Computed values

## vanadium molybdenum oxide (V₂MoO₈) [No. 8]
DFT-r2SCAN results
electronic permittivity: 5.25
lowest optical vibration: -240 cm⁻¹
highest vibration at Γ, with the longitudinal shift: 1069 cm⁻¹
largest principal refractive index: 2.56
largest principal Born charge of V: 10.64 e

## zircon-type scandium orthophosphate
DFT-r2SCAN results
electronic permittivity: 3.55
lowest optical vibration: 125 cm⁻¹
highest vibration at Γ, with the longitudinal shift: 1203 cm⁻¹
width of negative permittivity between 770 and 1250 cm⁻¹: 61 cm⁻¹

## sodium barium cobalt hydride (NaBaCoH₆) [No. 216]
DFT-r2SCAN results
electronic permittivity: 3.53
lowest optical vibration at Γ: 117 cm⁻¹
highest vibration at Γ, with the longitudinal shift: 1799 cm⁻¹

## Rb4WO5 [C2]
DFT-r2SCAN results
electronic permittivity: 2.87
lowest optical vibration at Γ: 60 cm⁻¹
highest vibration at Γ, with the longitudinal shift: 831 cm⁻¹

## ThPoO₄ [No. 123]
DFT-r2SCAN results
electronic permittivity: 6.03
lowest optical vibration: -110 cm⁻¹
highest vibration at Γ, with the longitudinal shift: 572 cm⁻¹

## NaNbBr₂Cl₆ [No. 2]
DFT-r2SCAN results
electronic permittivity: 3.78

## indium aluminum arsenide (InAl₂As₃) [No. 44]
DFT-r2SCAN results
electronic permittivity: 9.19

## sodium thallium selenide (NaTlSe₂) [No. 166]
DFT-r2SCAN results
electronic permittivity: 8.92
lowest optical vibration: 51 cm⁻¹
highest vibration at Γ, with the longitudinal shift: 199 cm⁻¹
mean Born charge of Tl: 3.68 e
largest principal refractive index: 3.19

## LuIn₇P₈S₃₂ [No. 82]
DFT-r2SCAN results
electronic permittivity: 5.28

## Ba2TaSbO6 [R3]
DFT-r2SCAN results
electronic permittivity: 4.64
lowest optical vibration at Γ: 64 cm⁻¹
highest vibration at Γ, with the longitudinal shift: 812 cm⁻¹
mean frequency of the polar vibrations: 118 cm⁻¹

## K2MoO3S [C2/m]
DFT-r2SCAN results
electronic permittivity: 3.03

## cesium lead niobium oxide (CsPb₂Nb₃O₁₀) [No. 123]
DFT-HSE06 results
electronic permittivity: 4.73
lowest optical vibration at Γ: -127 cm⁻¹
highest vibration at Γ, with the longitudinal shift: 971 cm⁻¹

## Rb₃Nb₃O₆(BO₃)₂ [No. 157]
DFT-r2SCAN results
electronic permittivity: 4.09
lowest optical vibration at Γ: 81 cm⁻¹
highest vibration at Γ, with the longitudinal shift: 1372 cm⁻¹

## calcium tantalum nitride (CaTa₂N₄) [No. 62]
DFT-r2SCAN results
electronic permittivity: 9.52
lowest optical vibration at Γ: -50 cm⁻¹
highest vibration at Γ, with the longitudinal shift: 799 cm⁻¹

## tetragonal bismuthyl bromide
HSE06+D3 results
electronic permittivity: 6.04
lowest optical vibration at Γ: 68 cm⁻¹
highest vibration at Γ, with the longitudinal shift: 549 cm⁻¹
least principal static permittivity: 10.12

## ZnIn₂Se₄ (zinc indium selenide) [No. 82]
DFT-r2SCAN results
electronic permittivity: 6.89
experiment: ZnIn2Se4 (I-4): electronic permittivity 6.84 (film, nanostructure, transmittance and reflectance)

## potassium sodium titanium oxide (KNaTiO₃) [No. 15]
DFT-r2SCAN results
electronic permittivity: 3.12
lowest optical vibration: 72 cm⁻¹
highest vibration at Γ, with the longitudinal shift: 866 cm⁻¹
polar coupling factor 1/ε∞ − 1/ε0: 0.225

## BaSiN₂ [No. 64]
DFT-r2SCAN results
electronic permittivity: 4.90
lowest optical vibration at Γ: 78 cm⁻¹
highest vibration at Γ, with the longitudinal shift: 1077 cm⁻¹
mean frequency of the polar vibrations: 166 cm⁻¹

## orthorhombic sodium perchlorate
DFT-r2SCAN results
electronic permittivity: 2.17
lowest optical vibration: 35 cm⁻¹
highest vibration at Γ, with the longitudinal shift: 1207 cm⁻¹
polar coupling factor 1/ε∞ − 1/ε0: 0.255

## potassium gold phosphide (K₂AuP) [No. 63]
DFT-r2SCAN results
electronic permittivity: 6.31

## BeP₂ (beryllium diphosphide) [No. 141]
DFT-HSE06 results
electronic permittivity: 9.71
lowest optical vibration at Γ: 181 cm⁻¹
highest vibration at Γ, with the longitudinal shift: 706 cm⁻¹

## defect chalcopyrite cadmium gallium selenide [No. 82]
DFT-r2SCAN results
electronic permittivity: 6.64
experiment: electronic permittivity 6.7 (in the basal plane)

## BaAl(BO₃)F₂ (BABF) [No. 190]
DFT-r2SCAN results
electronic permittivity: 2.67
lowest optical vibration at Γ: 80 cm⁻¹
highest vibration at Γ, with the longitudinal shift: 1384 cm⁻¹

## RaB₂C₂ [No. 140]
DFT-r2SCAN results
electronic permittivity: 13.93
lowest optical vibration at Γ: 48 cm⁻¹
highest vibration at Γ, with the longitudinal shift: 1207 cm⁻¹